When tetragonal Bi2OS2 (P4/nmm) is calculated with HSE12, the calculated E_gap is 1.6 eV. As measured, it has an optical gap of 0.99 eV (from a Tauc plot that assumes a direct transition, at an unstated temperature, by diffuse reflectance, on a powder).

We ran GW (G₀W₀@r2SCAN) on triclinic GaSH (P1) and found that its calculated max. energy gap near EF is 3.635 eV and its calculated ε(lowest unoccupied) − ε(highest occupied) is 3.635 eV.